When scacchite (MnCl2) (space group #166) is calculated with HSEsol, the atomic volume is 24.2 Å³/atom.
We ran PBE0 on Mn2O3 (space group Pbca) and found that its formation energy from the elements is -1.91 eV per atom. Measurements on it find a formation enthalpy of -958 kJ/mol (orthorhombic).
We ran r2SCAN on yellow-phase CsPbI3 and found that its atomic volume is 46.6 Å³/atom. Experiment gives it a volume of 44.39 Å³/atom (293 K, diffraction).
We ran PBE+D3 on the nickel molybdenum oxide Ni2Mo3O8 (space group #186) (remark: D3 may have made this false) and found that its atomic volume is 10.8 Å³/atom.